DFT results

B2 ScAl | RPBE | computed E_g: 0.0 eV
orthorhombic AgCu2Sn (space group Cmcm), (001) surface, film 8.8 angstroms in thickness | BLYP | computed E_g: 0.0 eV
YN, (001) film, ca. 7 Å thick, outermost yttrium exchanged for gadolinium | PBEsol | computed E_g: 0.0 eV
monoclinic HfZrTi2O8 (space group P2) | HSE06 | computed E_g: 4.3 eV
CoNi2Si6 (space group Immm), (110) surface, 9.3 Å film | PBEsol | computed E_g: 0.0 eV
corundum-type In2O3, (0001) surface, film 9.8 angstroms in thickness | PBE | computed E_g: 1.4 eV; vs measured: bulk In2O3 (corundum (α), R-3c): optical gap = 3.7 eV
TiO2-II (space group Pbcn), (001) surface, 7.3 Å film | PBEsol | computed E_g: 2.2 eV; vs measured: TiO2 (Pbcn): optical gap = 3.18 eV (nanostructure, roughly, taken as an indirect gap, at an unstated temperature, by EELS and diffuse reflectance, on a nanocrystalline powder)
orthorhombic RuNi2Si6 (space group Immm), (110) surface, film 9.5 angstroms in thickness | PBE | computed E_g: 0.0 eV
monoclinic Mo3SnTe8 (space group Pm) | r2SCAN+rVV10 | computed E_g: 0.0 eV
cubic Al3Ag (space group Pm-3m) | PBEsol | computed E_g: 0.0 eV
Pt, (001) surface, film 9.9 angstroms in thickness | WC | computed E_g: 0.0 eV; vs measured: bulk Pt (Fm-3m): band gap = 0 eV (a metal, no gap)
cubic Mg4Se3S (space group Pm-3m) | LDA | computed E_g: 1.6 eV
Pb2SSe (space group R-3m) | HSE06 | computed E_g: 0.7 eV; vs measured: PbS0.5Se0.5 (alloy, Fm-3m): band gap = 0.33 eV (300 K)
tetragonal NaReO4 (space group I41/a), (001) surface, film 5.8 angstroms in thickness | HSE06@PBE | computed E_g: 5.4 eV
orthorhombic MoPtNi (space group Imm2) | r2SCAN | computed E_g: 0.0 eV
orthorhombic Mg4CdO5 (space group Immm) | HSE06 | computed E_g: 3.9 eV